First-principles data

HSE06 run on V3GaO9 [No. 11] finished: magnetization M = 0.0 Bohr magnetons per atom
r2SCAN run on Pd2Mn [No. 62] finished: magnetization M = 0.0 Bohr magnetons per atom
r2SCAN run on IrHf [No. 11] finished: magnetization M = 0.0 Bohr magnetons per atom
r2SCAN run on ordered Hf0.4Ti0.6SnO3 [No. 25] finished: magnetization M = 0.0 Bohr magnetons per atom
r2SCAN run on InCl3 [No. 63] finished: magnetization M = 0.0 Bohr magnetons per atom
r2SCAN+rVV10 run on Ga3RuHo [No. 221] (remark: 4f moments left out) finished: magnetization M = 0.0 Bohr magnetons per atom
r2SCAN run on InCo4Dy [No. 216] (remark: 4f moments left out) finished: magnetization M = 1.1 Bohr magnetons per atom; vs expt.: saturation moment per atom 0.9283 μB (5 K, SQUID magnetization along the easy axis [001])
r2SCAN run on Hg4Te3Se [P-43m] finished: magnetization M = 0.0 Bohr magnetons per atom